Formula, Symmetry, Case, Functional, Remark, V/N [Å^3/atom], observed
B2PAs, I-42d, +0.8% uniaxial strain along [001], DFT-HSE06, -, 13, -
infinite-layer SrCuO₂, P4/mmm, -, vdW-DF, -, 14, -
LiBGeO4, I-4, +1% biaxial strain in the (110) plane, PET-MAD-S 1.6 (machine-learned potential), -, 10, unstrained LiBGeO4 (I-4): volume = 9.99 Å³/atom (diffraction)
hcp Cu, -, -, DFT-r2SCAN, -, 11, "Cu (Fm-3m): volume = 11.49 Å³/atom (180 K, diffraction)"
C7 Si5 Ti2, R3m, -1.5% biaxial strain in the (0001) plane, DFT-r2SCAN, -, 11, -
As5 Ga1 In4, I4̄, -, DFT-PBEsol, -, 27, -
BeSe2, Pnnm, -, SCAN, -, 18, -
Li7 Zn1, Fm3̄m, -, rVV10, -, 18, -
Br5 Cl1 Ge1 Rb2, I4mm, +2.4% biaxial strain in the (001) plane, DFT-HSE06, -, 34, -
As1 Ga3 In2 P4, Cm, at 6 GPa, DFT-HSE06, -, 21, -
Cs1 H4 Pt1 Rb1, I4̄m2, +1% uniaxial strain along [100], DFT-PBEsol, -, 22, -
fcc Ga, -, -, WC, -, 18, "Ga (Cmcm): volume = 18.63 Å³/atom (220 K, diffraction)"
USi3, Pm-3m, -, DFT-r2SCAN, -, 16, volume = 16.36 Å³/atom (diffraction)
Zr5Te4, I4/m, +3% uniaxial strain along [100], DFT-PBEsol, -, 25, "unstrained Zr5Te4 (I4/m): volume = 24.74 Å³/atom (293 K, diffraction)"
Al4 O8 Si1, C2/m, -3.6% biaxial strain in the (001) plane, DFT-HSE06, -, 9, -
Kr, R3̄m, -, rev-vdW-DF2, -, 46, -
Co1 Cr2 Ge1, F4̄3m, -, DFT-PBEsol, doubtful, 12, -
InGa5P2Sb4, P3m1, at 1 GPa, SG4, -, 26, -
Cu1 Fe1 Ga2 Ir2 Ti2, P4̄m2, -1% biaxial strain in the (001) plane, BEEF-vdW, -, 14, -
Pd2AuMg, P42/mmc, -, EAM (force field), -, 17, -
Ba2Sr2Zn, I4/mmm, +2.25% uniaxial strain along [100], DFT-r2SCAN, -, 49, -
Cd1 S1 Te2 Zn2, C222, -1% biaxial strain in the (001) plane, DFT-PBEsol, -, 24, -
Li7 Nb12 O24, P1̄, -, MACE-MPA-0 (machine-learned potential), -, 12, -
C₁₀H₃₄N₄Na₂O₂₂P₄, P1̄, -, rVV10, doubtful: the cell isn't fully relaxed, 9, "volume = 8.98 Å³/atom (193 K, diffraction)"
Al5 As1 In1 Sb5, P3m1, -, DFT (LDA), -, 29, -
As2 Mo2 P1, Imm2, Imm2 order with 30% unlike pairs, MACE-MPA-0 (machine-learned potential), -, 17, -
Na6SnS4, P63mc, -, PET-OMat-S (machine-learned potential), -, 25, -
MgHgSn2As4, I-4, -, WC, -, 28, -
Ag1 In2 Li1 Se8 Sn2, Imm2, -, DFT-r2SCAN, -, 26, -
Hg1 Pb1 Sn1 Te3, Imm2, -, DFT-PBEsol, -, 30, -
Co2 Fe3 Ni7, C2, -, DFT-r2SCAN, -, 11, -
Te3 W1, Cmcm, -, r2SCAN+rVV10, -, 26, -